Task: estimate the DFT (r2SCAN) result for CsAlTe2 in C2/c.
Answer: average volume per atom 42 Å^3/atom

Q: What does rVV10 give for ordered Hf0.75Ti0.25Bi in Pmmn?
A: The average volume per atom is 27 Å^3/atom.

Q: What does r2SCAN+rVV10 give for Y2Ni2Cu3 in C2/m?
A: The average volume per atom is 16 Å^3/atom.

Task: estimate the DFT (r2SCAN) result for Cd3Hg3S2Se4 in P1.
Answer: average volume per atom 28 Å^3/atom

Q: What does DFT (r2SCAN) give for NiPtAl4 in P4/mmm?
A: The average volume per atom is 16 Å^3/atom.

Q: What does HSEsol give for D019 WIr3?
A: The average volume per atom is 14 Å^3/atom.
As measured, it has a volume of 14.35 Å³/atom (diffraction).

Task: estimate the DFT (PBEsol) result for ordered In0.5Al0.5Se in C2/c.
Answer: average volume per atom 25 Å^3/atom

Q: What does DFT (r2SCAN) give for YZrP2 in R-3m?
A: The average volume per atom is 20 Å^3/atom.

Q: What does DFT (PBEsol) give for Cs2PtF6 in Fm-3m?
A: The average volume per atom is 20 Å^3/atom.

Task: estimate the DFT (PBEsol) result for CrRh3 in Pm-3m.
Answer: average volume per atom 13 Å^3/atom

Task: estimate the DFT (r2SCAN) result for Al3Ga3As2Sb4 in C222.
Answer: average volume per atom 22 Å^3/atom

Task: estimate the DFT (PBEsol) result for FrLiPo in P4/nmm.
Answer: average volume per atom 37 Å^3/atom

Task: estimate the mBEEF result for Ba6Mg6In4GaGe in P-62m.
Answer: average volume per atom 33 Å^3/atom

Task: estimate the DFT (r2SCAN) result for Cs2AuH5 in I4mm.
Answer: average volume per atom 23 Å^3/atom

Task: estimate the hybrid DFT (HSE06) result for Gd2Pd6In in P-3m1.
Answer: average volume per atom 19 Å^3/atom

Task: estimate the DFT (PBEsol) result for Co21NiPt2 in Immm.
Answer: average volume per atom 11 Å^3/atom

Task: estimate the MACE-MPA-0 (machine-learned potential) result for RuIrCu3Al5 in Cm.
Answer: average volume per atom 14 Å^3/atom

Q: What does BEEF-vdW give for Ba2CaLaTe4 in P2/m?
A: The average volume per atom is 39 Å^3/atom.

Task: estimate the DFT (PBEsol) result for YMoN3 in P2_1/m.
Answer: average volume per atom 15 Å^3/atom

Q: What does MACE-MPA-0 (machine-learned potential) give for Si5C3 in P3m1?
A: The average volume per atom is 12 Å^3/atom.

Task: estimate the PET-OMAD-S (machine-learned potential) result for PtAu2 in P-3m1.
Answer: average volume per atom 16 Å^3/atom

Task: estimate the MS2 result for PbSnSeTe in Pmm2.
Answer: average volume per atom 30 Å^3/atom

Q: What does r2SCAN+D3(BJ) give for ScSiTe3 in P-31m?
A: The average volume per atom is 31 Å^3/atom.

Task: estimate the DFT (r2SCAN) result for Nb2As3 in C2/m.
Answer: average volume per atom 19 Å^3/atom

Task: estimate the HISS result for Ca3Y3As2PS3 in Cm.
Answer: average volume per atom 24 Å^3/atom

Task: estimate the PET-OMat-S (machine-learned potential) result for TaFeAs in P-62m.
Answer: average volume per atom 14 Å^3/atom

Task: estimate the PET-MAD-S 1.6+D3(BJ) (machine-learned potential) result for ordered Hf0.5Zr0.5S0.5Se1.5 in Cm.
Answer: average volume per atom 25 Å^3/atom

Q: What does MACE-MPA-0 (machine-learned potential) give for Ba2Cu3O5 in Immm?
A: The average volume per atom is 14 Å^3/atom.

Task: estimate the vdW-DF3-opt2 result for NbW3Pt2Al6 in R3m.
Answer: average volume per atom 15 Å^3/atom

Task: estimate the DFT (PBEsol) result for Ru3WNi2Cu2Al8 in Fmmm.
Answer: average volume per atom 13 Å^3/atom

Q: What does DFT (PBEsol) give for CaNi4Ga6 in P-6m2?
A: The average volume per atom is 15 Å^3/atom.

Task: estimate the MACE-MPA-0 (machine-learned potential) result for Zn2Ga3AlIn2 in C2/m.
Answer: average volume per atom 20 Å^3/atom